{"formula": "rhombohedral ordered Cd0.5Hg0.5S0.5Te0.5", "sg": "R3m, No. 160", "xc": "DFT (PBEsol)", "lowest optical phonon at the zone centre (negative if imaginary) [cm⁻¹]": 23.30}
{"formula": "tetragonal InYN2", "sg": "P4/mmm, No. 123", "xc": "SevenNet-0 (machine-learned potential)", "volume [Å³ per atom]": 14.0}
{"formula": "tetragonal ordered AlP0.5As0.5", "sg": "P-4m2, No. 115", "case": "substitutional Te on the As site, site fraction 1/8", "xc": "r2SCAN meta-GGA", "calculated widest gap near the Fermi level [eV]": 1.356, "calculated gap between filled and empty levels [eV]": 0.000}
{"formula": "(010)-oriented monoclinic BiSb surface", "sg": "P2_1/m, No. 11", "case": "4.5 Å thick film", "xc": "DFT (PBE)", "mean distance to the nearest neighbour [Å]": 2.974, "distance between the film's outermost nuclei [Å]": 1.941, "shortest distance between two atoms [Å]": 2.932}
{"formula": "hexagonal Sn3Zn6La2", "sg": "P-62m, No. 189", "xc": "PET-OMat-S (machine-learned potential)", "energy of formation [eV per atom]": -0.38}
{"formula": "RuCoAl", "sg": "I4mm", "xc": "DFT (PBEsol)", "remark": "doubtful", "density of states within about 0.2 eV of the Fermi level [states/eV per atom]": 0.817}
{"formula": "trigonal FeCo", "sg": "P-3m1, No. 164", "case": "substitutional Ni on the Co site, doped with 12.5% nickel and biaxially strained by +1.5% in the (0001) plane", "xc": "DFT (PBEsol)", "remark": "not the ground state; doubtful: the cells may be in different spin or electronic states, so their differences needn't come from the stated change", "lattice constant c [Å]": 7.729, "change in volume per atom [%]": 0.649}
{"formula": "Y2Sc2HfZrO10", "sg": "Cm", "xc": "DFT (PBE)", "volume [Å³ per atom]": 14.7}
{"formula": "(110)-oriented orthorhombic ordered CuHg0.5Zn0.5 surface", "sg": "Pmmm, No. 47", "case": "8.6 Å thick film", "xc": "DFT (PBE)", "work function [eV]": 4.50}
{"formula": "(010)-oriented orthorhombic CoTiSi surface", "sg": "Pnma, No. 62", "case": "5.5 Å thick film", "xc": "DFT-LDA", "density of states within about 0.2 eV of the Fermi level [states/eV per atom]": 0.769}
{"formula": "A15 SnZr3", "xc": "WC", "density of states within about 0.4 eV of the Fermi level [states/eV per atom]": 1.250}
{"formula": "Li4Ag2PbBi", "sg": "R3m", "case": "Al substituting for Li (next to 4 Ag and 4 Li), 1 in 16", "xc": "DFT (PBEsol)", "density of states within about 0.4 eV of the Fermi level [states/eV per atom]": 0.178}
{"formula": "MgZn3O4", "sg": "Pm-3m", "xc": "MACE-MPA-0 (machine-learned potential)", "shear modulus (Hill average) [GPa]": 75.94, "Young's modulus (Hill average) [GPa]": 198.8, "energy of mixing from ZnO and MgO in the Fm-3m structure [meV/atom]": -5.982, "Poisson's ratio (Hill average)": 0.309, "longitudinal speed of sound in a polycrystal [km/s]": 6.850, "transverse speed of sound in a polycrystal [km/s]": 3.601}
{"formula": "(010)-oriented monoclinic NaBS2 surface", "sg": "P2_1/c, No. 14", "case": "8.2 Å thick film", "xc": "DFT (PBEsol)", "ionization potential [eV]": 5.14}
{"formula": "(010)-oriented orthorhombic Mo2WTaSi8 surface", "sg": "Cmm2, No. 35", "case": "7.9 Å thick film", "xc": "DFT (PBE)", "density of states within about 0.2 eV of the Fermi level [states/eV per atom]": 0.448}
{"formula": "monoclinic ordered Sn0.2Si0.8", "sg": "Cm, No. 8", "xc": "DFT (PBE)", "lattice constant a [Å]": 13.35, "lattice constant b [Å]": 4.025, "lattice constant c [Å]": 9.854}
{"formula": "trigonal ordered Cd0.75Hg0.25S0.75Se0.25", "sg": "P3m1, No. 156", "case": "neutral Hg vacancy, 32-site supercell, all Δμ = 0 relative to the elemental phases", "xc": "DFT (PBEsol)", "remark": "doubtful", "defect formation energy [eV]": 2.52}
{"formula": "Y2AlGa3N6", "sg": "P1", "xc": "DFT (PBEsol)", "hole mass (harmonic mean over directions) [m_e]": 1.237, "energy of mixing from YAl2N3 and YGa2N3 in the Cmc21 structure [meV/atom]": 1.354}
{"formula": "ordered Sb2S1.5Te1.5", "case": "substitutional Sn on the Sb site (next to 1 S) in a sheet, site fraction 1/8", "xc": "DFT (PBE)", "lattice constant a [Å]": 4.146, "lattice constant b [Å]": 7.270, "height between the outermost atoms [Å]": 7.452, "mean distance from the doped site to its nearest neighbour [Å]": 2.687, "change in area per atom [%]": 1.625}
{"formula": "ilmenite TiCoO3", "xc": "rigid-ion Morse (force field)", "volume [Å³ per atom]": 10.6, "lab value": "volume 10.27 Å³/atom (diffraction)"}
{"formula": "(11-20)-oriented trigonal AlIn2Sb3 surface", "sg": "P3m1, No. 156", "case": "6.7 Å thick film", "xc": "DFT (PBE)", "remark": "doubtful: it includes the strain energy of another functional's geometry", "surface energy [J/m²]": 0.38}
{"formula": "Fe3C", "case": "(100) film, t ≈ 8 Å, outermost Fe atoms replaced with Os", "xc": "DFT (PBE)", "work function [eV]": 5.18}
{"formula": "quartz (SiO2)", "sg": "P3_121, No. 152", "case": "(0001) surface, 9.2 Å thick film", "xc": "HSE06@PBE", "calculated smallest direct gap [eV]": 5.538, "lab value": "bulk SiO2 (P42/mnm): optical gap 8.75 eV (single crystal, 290 K, optical absorption threshold)"}
{"formula": "orthorhombic ZnSn3O4", "sg": "Pmm2, No. 25", "xc": "PBE+D3(BJ)", "remark": "without LO-TO splitting", "top optical phonon [cm⁻¹]": 537}